First-principles data

1. wurtzite BAs (No. 186): GW (G₀W₀@PBE) computed smallest direct gap 2.835 eV; vs expt.: BAs (zinc blende, F-43m): smallest direct gap 4.12 eV (300 K, spectroscopic ellipsometry)
2. RhTe2 (Pa-3): r2SCAN lattice constant a 6.500 Å, density 8.660 g/cm³, mean distance to the nearest neighbour 2.684 Å; vs expt.: a = 6.441 Å (C2, low temperature form), density 8.84 g/cm³ (pyrite, polycrystal)
3. WMoAl$_{10}$ (No. 149), under biaxial strain of +2% in the (0001) plane: PBEsol volume 15.6 Å³/atom
4. Pb2SSe (Imma): PBEsol energy relative to the P4/mmm order -4.792 meV/atom
5. NbO$_{2}$ (No. 88): PBEsol computed band gap 0.15 eV; vs expt.: NbO2 (distorted rutile (low-temperature tetragonal), I41/a): band gap 0.57 eV (film, 20 nm, FTIR reflectance and transmittance)
6. Cd2AsBr (P3m1): PBEsol formation energy -0.31 eV/atom
7. tetragonal CsO$_{2}$, under 4 GPa pressure: LDA computed band gap 0.00 eV
8. hexagonal TaB$_{2}$: PET-MAD-S 1.6 (machine-learned potential) volume 9.1 Å³/atom; vs expt.: volume 8.98 Å³/atom (diffraction)
9. Tl$_{3}$GeF$_{7}$ (No. 127), (001) plane strained biaxially by +1.6%, remaining dimensions unchanged: r2SCAN hole mass (harmonic mean over directions) 1.232 m_e, energy relative to the unstrained cell 0.898 meV/atom, mean in-plane stress, positive in tension 1.134 GPa
10. Sn$_{2}$GeSi$_{7}$ (No. 8), under biaxial strain of -1% in the (010) plane: HSE06@PBE computed smallest direct gap 1.076 eV
11. SrCaTi$_{2}$O$_{6}$ (No. 123): MACE-MPA-0 (machine-learned potential) volume 12.0 Å³/atom
12. Mo$_{6}$SnS$_{8}$ Chevrel phase: LDA formation energy -0.91 eV/atom
13. CdMgV$_{2}$O$_{7}$ (No. 5): LDA (remark: doubtful) hole mass (harmonic mean over directions) 2.281 m_e
14. In2GaP3 (Imm2), -2.4% uniaxial strain along [001], other dimensions held: r2SCAN computed smallest direct gap 1.442 eV
15. CdGa2SnO6 (P-6m2): r2SCAN volume 12.7 Å³/atom
16. MgPb$_{2}$S$_{3}$ (No. 31): LDA (remark: doubtful) hole mass (harmonic mean over directions) 0.373 m_e